formula	space group	system	theory	remark	result	lab value
BN	P-6m2	-	rev-vdW-DF2	-	formation energy from the elements -1.37 eV atom⁻¹	BN (hexagonal (graphite-like), P63/mmc): formation enthalpy -254 kJ/mol, or -1.32 eV/atom
MoSeTe	P-3m1	freestanding sheet, 2 layers	PBE	-	electron affinity 4.38 eV	-
beta-cristobalite O2Si	I-42d	-	PBE+D4	-	mean atomic volume 13.8 Å³/atom	O2Si (P3221): volume 12.54 Å³/atom (diffraction)
211 MAX phase AlCZr2	-	(10-10) slab, 8.5 Å film	r²SCAN	-	workfunction 3.79 eV	-
AlGa4InN6	P3m1	neutral vacancy on the Ga sublattice (V_Ga) (site 1 of 4), 36-atom cell, from the pure elements	PBE	-	formation energy E_f 6.88 eV	-
GeMg2O6Sn	R3	Al incorporated on the Ge sublattice (Al_Ge), 1 in 4	r2SCAN+D3(BJ)	-	M_tot per cell 1 Bohr magnetons; maximum site-projected spin moment 0.106 Bohr magnetons	-
Al3As2P	I-4m2	neutral Al-on-As antisite defect (Al_As), 30-atom cell, from the pure elements	SevenNet-0 (machine-learned potential)	-	formation energy E_f 2.40 eV	-
C2NbTa	P-6m2	-	r²SCAN	doubtful: it includes the strain energy of another functional's geometry	formation energy from the elements -0.57 eV atom⁻¹	-